| formula | symmetry | case | functional | remark | result | lab value |
|---|---|---|---|---|---|---|
| Y2In | P63/mmc | - | r²SCAN | - | theoretical band gap 0.00 eV | - |
| AlNb3O9 | C2/c, #15 | - | r²SCAN | without LO-TO splitting | top optical phonon 988 cm-1 | - |
| Hf3Fe2Si3 | Cmcm | - | GGA-PBEsol | - | density 10.21 g/cm³; energy above competing phases 23 meV/atom; states at Fermi level 0.78 per eV per atom | - |
| (121) CaMgSiO4 olivine surface | - | - | r²SCAN | - | surface energy 1.37 J/m2 | - |
| Cd2SnSiP4 | I-4, #82 | - | HSE | - | theoretical band gap 1.96 eV | - |
| CaMnGeO4 | Pnma | - | r2SCAN+U | - | energy of formation -2.46 eV/atom | - |
| TlI | Fm-3m, #225 | - | derived from the RPA on a second structure type (on r2SCAN's orbitals) | - | absolute RPA energy difference from the zinc-blende form 187 meV per atom | - |
| SrRuO4 | I4_1/a, #88 | - | r²SCAN | - | largest atomic moment 0.80 μB; magnetisation 0.00 T; lead of parallel spins over the best other order -9 meV per magnetic atom | - |
| Sc2BeSi | P2_1/m, #11 | - | r²SCAN | - | shear modulus 63.7 GPa; Young's modulus 155 GPa | - |
| Sr2Ge2Se5 | P2_1/c, #14 | - | r2SCAN+rVV10 | - | shear modulus 21 GPa; Young's modulus 53 GPa | - |
| Zn2SnS4 | I-4 | - | AFQMC on the volume (with the RPA's size correction) | - | volume by AFQMC 22.03 Å³ per atom; correction by AFQMC to the volume -1.7 %; bulk modulus by AFQMC 45.1 GPa | - |
| ScO2 | C2/m | (11-1) surface | r2SCAN+rVV10 | - | ionization energy 5.76 eV | - |
| Na3YBr6 | P2_1/c, #14 | - | r²SCAN | - | bulk modulus 19 GPa | - |
| (10-10) Nb4GaC2 surface | P6_3/mmc, #194 | - | r²SCAN | - | work function 4.02 eV | - |
| Al2O3 | Cmc2_1, #36 | - | r²SCAN | - | energy of formation -3.21 eV/atom | Al2O3 (α, R-3c): formation enthalpy -1669.8 kJ/mol, or -3.4613 eV/atom (298 K) |
| SrMn2F6 | P-31m | - | r2SCAN+U | - | energy of formation -3.35 eV/atom | - |
| rutile MgF2 | P4_2/mnm, #136 | - | HSE | - | theoretical least direct gap 9.47 eV | band gap 12.4 eV (reflectance) |
| GdNi3Al9 | R32 | - | r²SCAN | - | shear modulus 86 GPa; Young's modulus 205 GPa | - |
| Au2MnAl | Fm-3m | - | r²SCAN | - | energy of formation -0.37 eV/atom | - |
| Ca2MnF6 | P-3m1 | - | HSE | - | theoretical band gap 6.41 eV | - |
| V3Mn4Al | Pmmm, #47 | - | r²SCAN | - | largest atomic moment 3.00 μB; magnetisation 0.44 T; size of the spin polarisation at Fermi level 58 % | - |
| Cr2Ir2C | R-3m, #166 | - | GGA-PBEsol | - | density 14.92 g/cm³; energy above competing phases 9 meV/atom; states at Fermi level 0.75 per eV per atom | - |
| orthorhombic LiMnO2 | - | - | PBE0 | - | net moment 0.00 μB/atom | - |
| Ti5MoN6 | P6_3/mmc, #194 | - | r²SCAN | - | net moment 0.00 μB/atom | - |